First-principles data

[HSE12s] MnPt7Si2 (manganese platinum silicide) (I4/mmm, no. 139), (100) slab, 5.9 Å slab (remark: not the ground state): N(E) within ~0.2 eV of EF = 0.328 states/eV per atom, spin polarisation of the electronic states near the Fermi level = -4.44 %, largest local spin magnetic moment μ_spin = 4.625 μ_B
[optPBE-vdW] Mo4BSi (P4/mcc, no. 124), (101) slab, 7.4 Å slab: work function Φ = 4.5 eV
[PBEsol+D3] β-bismuth monoiodide: calculated max. energy gap near EF = 0.623 eV, calculated energy gap between occupied and unoccupied states = 0.623 eV [experiment: band gap = 0.14 eV (ARPES on cleaved)]
[r2SCAN meta-GGA] ordered In0.5Al0.5Se0.5S0.5 (Cm, no. 8): N(E) within ~0.4 eV of EF = 0.077 states/eV per atom